{"compound": "LaMoO4", "space_group": "C2/c", "method": "r2SCAN", "bulk modulus K [GPa]": 127}
{"compound": "rhombohedral In3GaAs3Bi", "space_group": "R3m, no. 160", "method": "PBEsol", "mean atomic volume [Å³/atom]": 29.0}
{"compound": "tetragonal TiAu2", "space_group": "I4/mmm, no. 139", "method": "PBEsol", "mean atomic volume [Å³/atom]": 16.4, "experiment": "volume 16.74 Å³/atom (diffraction)"}
{"compound": "monoclinic Mo2H", "space_group": "C2/m, no. 12", "system": "on the lattice of V2H", "method": "r2SCAN", "N(E) within ~0.2 eV of EF [states/eV per atom]": 0.662, "mean Fermi speed [10⁵ m/s]": 5.474, "direction-averaged Drude plasma frequency [eV]": 8.258, "direction-averaged ρλ [10⁻¹⁶ Ω m²]": 4.753}
{"compound": "BaCuPF", "space_group": "P4/nmm", "method": "r2SCAN", "mean atomic volume [Å³/atom]": 19.3}
{"compound": "Mg2Zr2Hg", "space_group": "I4/mmm", "method": "revTPSS", "mean atomic volume [Å³/atom]": 21.5}
{"compound": "trigonal ordered HfS0.6SeTe0.4", "space_group": "P3m1, no. 156", "system": "+4.5% biaxial strain in the (0001) plane", "method": "HSE06+D3(BJ)", "calculated lowest direct bandgap [eV]": 1.027}
{"compound": "Fr2CsRbPt2H4", "space_group": "Amm2", "method": "HISS", "remark": "doubtful", "hole conductivity effective mass (directional harmonic mean) [mₑ]": 2.070}
{"compound": "CdZn3Hg2S5Se", "space_group": "Cm", "system": "+1.2% biaxial strain in the (001) plane", "method": "r2SCANh+SOC", "mean atomic volume [Å³/atom]": 23.1}
{"compound": "tetragonal ordered CsK0.5Rb0.5Se", "space_group": "P-4m2, no. 115", "method": "HSE03+SOC", "lowest zone-center optical phonon frequency (negative if imaginary) [cm-1]": 36.79}
{"compound": "cubic Au6BSn2", "space_group": "Fm-3m, no. 225", "system": "on the lattice of Ni6BSn2", "method": "LDA", "calculated Eg [eV]": 0.00}
{"compound": "trigonal YAgSeS", "space_group": "P3m1, no. 156", "method": "AM05", "formation energy from the elements [eV per atom]": -1.23}
{"compound": "wurtzite MgSe", "system": "+1.2% biaxial strain in the (11-20) plane", "method": "PET-OMat-S (machine-learned potential)", "E_strained − E_unstrained [meV per atom]": 1.638, "mean biaxial stress (tension positive) [GPa]": 0.814}
{"compound": "hexagonal Au3Cu2In", "space_group": "P-6m2, no. 187", "method": "HSE06", "remark": "doubtful", "N(E) within ~0.2 eV of EF [states/eV per atom]": 0.227}
{"compound": "tetragonal Mg2AgInSe4", "space_group": "I-42m, no. 121", "system": "-1.5% biaxial strain in the (100) plane", "method": "PBEsol", "remark": "doubtful", "relative permittivity εr (electronic contribution, averaged over directions)": 6.717, "long-wavelength refractive index n∞ averaged over polarisation directions": 2.592}
{"compound": "tetragonal HgSb2", "space_group": "I4122, no. 98", "method": "PET-OMat-S (machine-learned potential)", "remark": "without LO-TO splitting", "highest Γ-point phonon frequency [cm-1]": 156}